compound; space group; case; method; result; measured
NaHg2AlS4; I-42m; -; mTASK; hole mass (harmonic mean over directions) 0.711 m_e; -
Pd3V; P63/mmc, #194; under biaxial strain of +1.5% in the (0001) plane; HSE06 hybrid DFT; net magnetic moment 0.51 μB/atom; -
ZnLiNaS2; P3m1, #156; (0001) biaxial strain, ε∥ = +1.5%, ε⊥ = 0; DFT (PBEsol); computed smallest direct gap 1.727 eV; unstrained ZnLiNaS2 (alloy, P-3m1): band gap 3.41 eV (UV-Vis transmission)
Sc3N; R-3c; -1% biaxial strain in the (10-10) plane; r2SCAN meta-GGA; "lattice constant c 15.56 Å; density 3.434 g/cm³; mean distance to the nearest neighbour 2.237 Å; shortest distance from N to its first shell of neighbours 2.231 Å; longest distance from N to its first shell of neighbours 2.254 Å; strain normal to the (10-10) plane 0.748 %"; -